Computed values

- CuSO4 (P-1): r2SCAN+U mean atomic volume 12.4 Å^3/atom; vs measured: CuSO4 (Pnma): volume = 11.30 Å³/atom (diffraction)
- orthorhombic Ba7O2Tl3 (Cmmm): r²SCAN mean atomic volume 33.3 Å^3/atom
- monoclinic CuLa2Ru (P2_1/m): r²SCAN mean atomic volume 24.1 Å^3/atom
- triclinic B7H8O16Sm (P-1): r2SCAN+rVV10 mean atomic volume 8.9 Å^3/atom
- Li2SrPaCl8 (Cmmm): r2SCAN+rVV10 mean atomic volume 27.0 Å^3/atom
- tetragonal Al6CoLa (P4/mmm): r²SCAN mean atomic volume 18.5 Å^3/atom
- rhombohedral AgHf3Rh4 (R-3m): r²SCAN mean atomic volume 16.6 Å^3/atom
- Mg2NiSn2 (I41/amd): r²SCAN mean atomic volume 21.0 Å^3/atom